With r²SCAN+U, we obtain for a random solid solution of VₓTi₁₋ₓO₂ (x = 0.25) (space group Pmma) a V/N of 10 Å³ per atom.
With r2SCAN meta-GGA, we obtain for Ba3IrO7 (space group P4/mbm) a V/N of 16 Å³ per atom.
Calculations on a random solid solution of Ni₁₋ₓIrₓ (x = 0.254) (space group Fm-3m) with r2SCAN meta-GGA yield a V/N of 12 Å³ per atom.
Calculations on BaSi2O2N2 (space group Pbcn) with r2SCAN meta-GGA yield a V/N of 13 Å³ per atom. In experiments on BaSi2O2N2 (Pbcn), the volume is 13.27 Å³/atom (diffraction).
With r2SCAN meta-GGA, we obtain for a random solid solution of BeTe₁₋ₓSeₓ (x = 0.246) (space group F-43m) a V/N of 21 Å³ per atom.
With r²SCAN+rVV10, we obtain for a random solid solution of CdₓZn₁₋ₓSnAs₂ (x = 0.65) (space group I-42d) a V/N of 27 Å³ per atom.
Calculations on a random alloy of ZrGeSi (space group Cmcm) with r2SCAN meta-GGA yield a V/N of 18 Å³ per atom.
With r2SCAN meta-GGA, we obtain for Hf₂ZrC₃ (space group P-3m1) a V/N of 13 Å³ per atom.
Calculations on a random alloy of Y0.875Bi0.125VO4 (space group I41/amd) with r2SCAN meta-GGA yield a V/N of 13 Å³ per atom.
With r²SCAN+rVV10, we obtain for SeOF (space group P1) a V/N of 16 Å³ per atom.
Calculations on a random solid solution of IrAl₁₋ₓScₓ (x = 0.267) (space group Pm-3m) with r2SCAN meta-GGA yield a V/N of 14 Å³ per atom.
With r2SCAN meta-GGA, we obtain for Al₂Ti₅N₃ (space group R-3m) a V/N of 12 Å³ per atom.
With r²SCAN+U, we obtain for a random alloy of V0.75Ru0.25O2 (space group Pmma) (remark: The cell didn't keep the structure that is given, since the atoms of one kind of site moved 0.13 Å together, so its values are those of a distorted form) a V/N of 10 Å³ per atom.
With r2SCAN meta-GGA, we obtain for CuNiF₅ (space group P-1) a V/N of 12 Å³ per atom.
With r2SCAN meta-GGA, we obtain for ZnTi₆N₄ (space group Cmcm) a V/N of 11 Å³ per atom.
Calculations on TlAsO₃ (space group R-3) with r²SCAN+rVV10 yield a V/N of 16 Å³ per atom.